{"compound": "Pd3P2S8", "space_group": "P-3m1", "expt.": "volume 22.54 Å³/atom (diffraction)", "method": "PBE+D3(BJ)", "volume [Å³/atom]": 22}
{"compound": "ilmenite-type MgSnO3", "space_group": "R-3", "method": "GGA-PBE", "volume [Å³/atom]": 12}
{"compound": "TiSi", "space_group": "Cmmm", "method": "r²SCAN", "volume [Å³/atom]": 14}
{"compound": "Si2GeC", "space_group": "P-4m2", "method": "DFT-LDA", "volume [Å³/atom]": 15}
{"compound": "zinc-blende CdTe", "expt.": "volume 34.01 Å³/atom (diffraction)", "method": "CHGNet 0.3.0 (machine-learned potential)", "volume [Å³/atom]": 37}
{"compound": "In2NP", "space_group": "R3m", "method": "GGA-PBEsol", "volume [Å³/atom]": 20}
{"compound": "Li2Mg", "space_group": "Cmcm", "method": "GGA-PBE", "volume [Å³/atom]": 20}
{"compound": "ordered Zr0.5Ti0.5Li", "space_group": "Imma", "method": "PET-OMat-S (machine-learned potential)", "volume [Å³/atom]": 20}
{"compound": "CdZn2O3", "space_group": "Cmc21", "method": "SevenNet-0 (machine-learned potential)", "volume [Å³/atom]": 14}
{"compound": "TaRu2Al", "space_group": "P4/mmm", "method": "PET-OMAD-S (machine-learned potential)", "volume [Å³/atom]": 14}
{"compound": "Mn2FeNi", "space_group": "P4mm", "method": "PET-OMat-S (machine-learned potential)", "volume [Å³/atom]": 11}
{"compound": "NiCu", "space_group": "P4/nmm", "method": "PET-OMat-S (machine-learned potential)", "volume [Å³/atom]": 11}